Calculations on hexagonal InAuZr [P-62m] with PET-OMat-S (machine-learned potential) yield a V/N of 21 Å3/atom.
With r2SCAN+SOC, we obtain for orthorhombic Zn2Ca2Sr3Ba5 [Imm2] an electronic density of states near the Fermi level (within about 0.4 eV) of 1.193 states/eV per atom and a formation energy referenced to the P4/mmm phases of Ba4CaZn and Sr4CaZn of -2.029 meV per atom.
With vdW-DF-cx, we obtain for rhombohedral Pt3Rh(11-20) [R-3m] (film 8.2 angstroms in thickness) an electronic density of states near the Fermi level (within about 0.2 eV) of 1.949 states/eV per atom.
With DFT-PBEsol, we obtain for the neutral N vacancy in hexagonal Mo2ZrN3 [P6_3/mcm] (36-atom cell, chemical potentials of the pure elements) a defect formation enthalpy ΔH_f of 2.9 eV.
Calculations on monoclinic Pd3Co3V4 [Pm] with HISS yield a magnetization M of 1.2 μB per atom.
With hybrid DFT (HSE06), we obtain for Ca2Ta2O7 [Fd-3m] a calculated largest energy gap near the Fermi level of 3.716 eV and a calculated electronic gap between occupied and empty levels of 3.716 eV.
With PBEsol+SOC, we obtain for Na12Np4O15N [Cmm2] (remark: doubtful: the moment doesn't fit the electron count, so bands are partly filled on this k-mesh) a maximum atom-resolved spin moment of 1.727 Bohr magnetons and a maximum absolute m_orb over all atomic sites of 1.297 Bohr magnetons.
As measured, TaYO4 (P2/c) has an optical gap of 5.1 eV (at an unstated temperature, from absorption and luminescence, on a powder). Calculations on a Sn-for-Ta substitution in M'-type TaYO4 (1 of 4 replaced) with DFT (r2SCAN) yield a calculated largest energy gap near the Fermi level of 4.503 eV and a calculated electronic gap between occupied and empty levels of 0.000 eV.
Calculations on triclinic Hg2Ag4Ge2TeS3Se4 [P1] with vdW-DF-cx (remark: doubtful: it includes the strain energy of another functional's geometry) yield a formation energy referenced to the C2 phases of Ag2HgGeS2Se2 and Ag2HgGeTe2Se2 of 8.312 meV per atom.
Calculations on Pb substituting for Ga in Zr5Co2Ga [I4/mcm] (1 in 4) with optB88-vdW (remark: doubtful: it includes the strain energy of another functional's geometry) yield an energy of substitution of 0.8 eV.
With AM05, we obtain for neutral H in an interstitial position in hexagonal Ni2Pt3Y [P6/mmm] (36-atom cell, chemical potentials of the pure elements) (remark: doubtful: it includes the strain energy of another functional's geometry) a defect formation enthalpy ΔH_f of 0.4 eV.
With optB88-vdW, we obtain for a Nb-for-W substitution in rhombohedral WSi4C5 [R3m] (1 of 4 replaced) an electronic density of states near the Fermi level (within about 0.4 eV) of 0.217 states/eV per atom.